First-principles data

We ran LC-ωPBE on the point defect Cl_O (site 9 of 9) in Ba2V3O9 (P21, no. 4) (1 in 18) (remark: doubtful) and found that its calculated widest band gap in the vicinity of the Fermi level is 8.157 eV.

When In2Ta2CO7 (P1, no. 1) (middle pair) is calculated with DFT-PBEsol (remark: doubtful: the cell isn't fully relaxed), the calculated widest band gap in the vicinity of the Fermi level is 1.001 eV and the calculated HOMO-LUMO energy gap ΔEHL is 0.165 eV.

We ran DFT-r2SCAN on the point defect Cr_Co in Cu2CoSiO5 (C2/m, no. 12) (1 in 4) and found that its calculated widest band gap in the vicinity of the Fermi level is 0.375 eV and its calculated HOMO-LUMO energy gap ΔEHL is 0.000 eV.

We ran DD-RSH-CAM on the point defect Al_B in AgBC4N4 (P-43m, no. 215) (1 in 4) and found that its calculated widest band gap in the vicinity of the Fermi level is 8.761 eV and its calculated HOMO-LUMO energy gap ΔEHL is 8.761 eV.

We ran DD-r2SCANH on the point defect Li_Te (6-fold site) in Te4O9 (R-3, no. 148) (1 in 8) and found that its calculated widest band gap in the vicinity of the Fermi level is 2.619 eV, its calculated HOMO-LUMO energy gap ΔEHL is 0.610 eV, its total spin magnetic moment of the cell is 0.993 μB and its largest local magnetic moment (spin contribution) is 0.072 μB.

We ran HSE12 on Sn3Ge3Si2 (Pmm2) and found that its calculated widest band gap in the vicinity of the Fermi level is 0.450 eV and its calculated HOMO-LUMO energy gap ΔEHL is 0.450 eV.

When Li2HgBr4 (I-42m, no. 121) is calculated with DFT-PBEsol, the calculated widest band gap in the vicinity of the Fermi level is 2.435 eV and the calculated HOMO-LUMO energy gap ΔEHL is 2.435 eV.

We ran DFT-HSE06 on a sheet of Mn2GeI6 and found that its calculated widest band gap in the vicinity of the Fermi level is 3.770 eV, its calculated HOMO-LUMO energy gap ΔEHL is 3.770 eV and its largest local magnetic moment (spin contribution) is 4.706 μB.

We ran DFT-PBEsol on K4H3F (Pm-3m, no. 221) and found that its calculated widest band gap in the vicinity of the Fermi level is 3.267 eV and its calculated HOMO-LUMO energy gap ΔEHL is 3.267 eV.

When the point defect Br_Te in ordered CdS0.75Te0.25 (Cm, no. 8) (1 in 4) is calculated with DFT-HSE06, the calculated widest band gap in the vicinity of the Fermi level is 0.957 eV and the calculated HOMO-LUMO energy gap ΔEHL is 0.000 eV.

When thiospinel Sc2MnS4 is calculated with DFT-HSE06 (remark: not the ground state), the calculated widest band gap in the vicinity of the Fermi level is 1.946 eV, the calculated HOMO-LUMO energy gap ΔEHL is 1.946 eV and the largest local magnetic moment (spin contribution) is 4.487 μB. Experimentally, it has an ordered moment of 5.27 μB (cubic spinel, single crystal, for Mn, 1.38 K, single-crystal neutron diffraction refinement).

When Al substituting for Si in Ag2HgSiS3Se (Cm) (1 in 4) is calculated with DFT-HSE06, the calculated widest band gap in the vicinity of the Fermi level is 1.390 eV and the calculated HOMO-LUMO energy gap ΔEHL is 0.000 eV.

We ran DFT-PBEsol on the point defect P_O (site 6 of 6) in ordered SrHf0.75Zr0.25O3 (P-1, no. 2) (1 in 24) and found that its calculated widest band gap in the vicinity of the Fermi level is 2.117 eV and its calculated HOMO-LUMO energy gap ΔEHL is 0.363 eV.

When the point defect As_Te in HfTeH2 (R3m, no. 160) (1 in 16) is calculated with DFT-r2SCAN, the calculated widest band gap in the vicinity of the Fermi level is 0.494 eV and the calculated HOMO-LUMO energy gap ΔEHL is 0.000 eV.

We ran DFT-HSE06 on the point defect Cd_Cu in Ca3Mg2Cu2As4 (P-3m1, no. 164) (1 in 6) and found that its calculated widest band gap in the vicinity of the Fermi level is 0.895 eV and its calculated HOMO-LUMO energy gap ΔEHL is 0.000 eV.

When Rb4Sn2Te9I (Cm, no. 8) (middle pair) is calculated with vdW-DF-cx, the calculated widest band gap in the vicinity of the Fermi level is 0.280 eV and the calculated HOMO-LUMO energy gap ΔEHL is 0.280 eV.

When CdAlSbTe (R3m, no. 160) is calculated with HISS, the calculated widest band gap in the vicinity of the Fermi level is 2.152 eV and the calculated HOMO-LUMO energy gap ΔEHL is 2.152 eV.

When the point defect V_O⁰ in Ba2ZnO2Cl2 (C2/m, no. 12) (28-atom cell) is calculated with DFT-HSE06, the calculated widest band gap in the vicinity of the Fermi level is 3.199 eV and the calculated HOMO-LUMO energy gap ΔEHL is 3.199 eV.

When ordered AlP0.25As0.75 (I-42m, no. 121) is calculated with DD-r2SCANH, the calculated widest band gap in the vicinity of the Fermi level is 2.270 eV and the calculated HOMO-LUMO energy gap ΔEHL is 2.270 eV.

When BeCdZn2S4 (Cm, no. 8) is calculated with RS-DDH, the calculated widest band gap in the vicinity of the Fermi level is 3.297 eV and the calculated HOMO-LUMO energy gap ΔEHL is 3.297 eV.

We ran PBE0-1/3 on the point defect V_S⁰ (site 5 of 5) in ordered W0.75Mo0.25S1.25Te0.75 (Pm, no. 6) (24-atom cell) and found that its calculated widest band gap in the vicinity of the Fermi level is 1.058 eV, its calculated HOMO-LUMO energy gap ΔEHL is 1.058 eV, its total spin magnetic moment of the cell is 0.000 μB and its largest local magnetic moment (spin contribution) is 0.093 μB.

When the point defect Sn_Si in Sr2SiO4 (Fddd, no. 70) (1 in 6) is calculated with DFT-HSE06, the calculated widest band gap in the vicinity of the Fermi level is 5.077 eV and the calculated HOMO-LUMO energy gap ΔEHL is 5.077 eV.

When the point defect Sr_La (site 1 of 2) in La4MnOSe6 (P63mc, no. 186) (1 in 8) is calculated with MN15, the calculated widest band gap in the vicinity of the Fermi level is 2.367 eV, the total spin magnetic moment of the cell is 9 μB and the largest local magnetic moment (spin contribution) is 4.450 μB.

We ran HISS on a neutral He interstitial in ZnInF5 (C2/c) (28-atom cell) and found that its calculated widest band gap in the vicinity of the Fermi level is 6.764 eV and its calculated HOMO-LUMO energy gap ΔEHL is 6.764 eV.